low-temperature phase MnBi: theory against experiment

Lattice constant a: calculated: r2SCAN meta-GGA 4.296 Å | expt.: 4.3 Å (NiAs type); 4.29 Å (hP4); 4.287 Å (NiAs type, 300 K); 4.28 Å (NiAs type)
Debye temperature: calculated: r2SCAN meta-GGA 195 K | expt.: 145 K (low-temperature phase (LTP), calorimetric, approximate, from 1.2-10 K heat capacity); 160 K (calorimetric, linear fit of cP/T against T^2 just above 2.5 K)
Band gap: calculated: rSCAN 0.00 eV; optB88-vdW 0.00 eV; DFT (PBEsol) 0.00 eV; r2SCAN meta-GGA 0.00 eV; r²SCAN+rVV10 0.00 eV | expt.: 0 eV (low-temperature phase, NiAs type, metallic, no gap)
Lattice constant c: calculated: r2SCAN meta-GGA 6.095 Å | expt.: 6.1 Å (NiAs type)
Volume: calculated: r2SCAN meta-GGA 24.32 Å³/atom; r²SCAN+rVV10 23.78 Å³/atom; optB88-vdW 22.86 Å³/atom; DFT (PBEsol) 21.71 Å³/atom | expt.: 24.50 Å³/atom (diffraction)
Resistivity at 300 K: calculated: DFT (PBEsol) 15 μΩ cm | expt.: 55 μΩ cm (low-temperature phase, NiAs type, single crystal, 298 K)